{"compound": "Sn2Ti", "space_group": "Fddd, orthorhombic", "method": "DFT (r2SCAN)", "net magnetization [μB/atom]": 0.0}
{"compound": "half-Heusler BiPtSc", "system": "(110)-oriented surface", "method": "DFT (r2SCAN)", "vacuum work function [eV]": 3.9}
{"compound": "rhombohedral C60 polymer (C)", "expt.": "C (phase not stated): density 2.25 g/cm³ (black form), cohesive energy 716.7 kJ/mol (sublimation enthalpy at 298 K)", "method": "r2SCAN+rVV10", "mass density [g/cm^3]": 2.02, "E_compound − E_competing phases [meV per atom]": 436, "cohesive energy [eV atom⁻¹]": 7.27}
{"compound": "HfIn2S3", "space_group": "P2_1/m, monoclinic", "method": "hybrid DFT (HSE06)", "volume [Å³ per atom]": 26}
{"compound": "ordered Mg0.2Zn0.8S", "space_group": "I-4, tetragonal", "system": "temperature: 300, grain: 20, mass of: Mg, mass: 65.4", "method": "Boltzmann equation in r2SCAN, with Mg's mass set to 65.4", "directionally averaged κL at 300 K from the r2SCAN phonon BTE with one element's mass altered [W/m·K]": 27.77, "largest principal value of the r2SCAN BTE lattice thermal conductivity tensor at 300 K with the mass of one element artificially altered [W/m·K]": 28.35, "r2SCAN BTE phonon thermal conductivity κph in the direction of poorest heat conduction at 300 K, with one element assigned a different mass [W/m·K]": 26.62, "r2SCAN-BTE phonon thermal conductivity anisotropy factor (highest/lowest direction) at 300 K after changing the atomic mass of one element": 1.07, "κ_lat (avg., isotopically pure, 300 K, r2SCAN-BTE, mass of one element modified) [W/m·K]": 30.09, "mean phonon Γ/ω at 300 K (r2SCAN BTE, atomic mass of one species altered) [%]": 1.74}
{"compound": "Al2Zn3Te6", "space_group": "C2, monoclinic", "method": "TASK", "calculated direct–fundamental bandgap difference (TASK) [eV]": 0.06}
{"compound": "Mg2SrAs2", "space_group": "P-3m1, trigonal", "system": "(20-21)-oriented surface", "method": "DFT (r2SCAN)", "surface energy γ [J/m^2]": 0.8}
{"compound": "corundum-type In2O3", "space_group": "R-3c", "expt.": "In2O3 (Ia-3): thermal conductivity 13.1 W/(m K) (300 K)", "method": "Boltzmann equation in r2SCAN", "fraction of the phonon thermal conductivity carried by interband tunneling at 300 K (r2SCAN BTE) [%]": 1.90, "max/min LTC anisotropy at 300 K (DFT-r2SCAN + BTE)": 1.00, "r2SCAN BTE phonon thermal conductivity κph in the direction of poorest heat conduction at 300 K [W/m·K]": 16.04, "average phonon broadening relative to mode frequency at 300 K from the BTE with the r2SCAN functional [%]": 1.82, "directionally averaged lattice thermal conductivity κL at 300 K from the r2SCAN phonon BTE [W/m·K]": 16.05}
{"compound": "Ga2Mg2SeS4", "space_group": "P-3m1, trigonal", "method": "r2SCAN+rVV10", "G-modulus [GPa]": 27, "Young's modulus [GPa]": 67}
{"compound": "AlErO3 perovskite", "method": "DFT (r2SCAN)", "formation energy per atom [eV atom⁻¹]": -3.7}
{"compound": "Pd3Rb2S4", "space_group": "Fmmm, orthorhombic", "system": "(001)-oriented surface", "method": "r2SCAN+rVV10", "surface energy γ [J/m^2]": 0.2}
{"compound": "SnZr2Y", "space_group": "Cmcm, orthorhombic", "method": "r2SCAN, from the optical spectrum", "free-carrier plasma energy [eV]": 1.90}
{"compound": "HfCaLi2F8", "space_group": "I-4, tetragonal", "system": "element: F, site: F2", "method": "BSE on r2SCAN", "redshift of the first fluorine K-edge peak from the conduction band onset by the Bethe-Salpeter equation [eV]": 3.8, "F K-edge linear dichroism [Mb]": 0.75}
{"compound": "LaNi3Ge2", "space_group": "P63/mmc", "system": "(10-14) surface, no spin", "method": "DFT (r2SCAN)", "vacuum work function [eV]": 3.8}
{"compound": "Ta2Ra2O7", "space_group": "Cmcm, orthorhombic", "method": "r2SCANh, of the electrons alone, at long wavelengths", "optical birefringence": 0.129, "real part of the refractive index": 2.043}
{"compound": "WK2Se4", "space_group": "Pnma, orthorhombic", "method": "r2SCAN+rVV10", "G-modulus [GPa]": 9, "Young's modulus [GPa]": 23}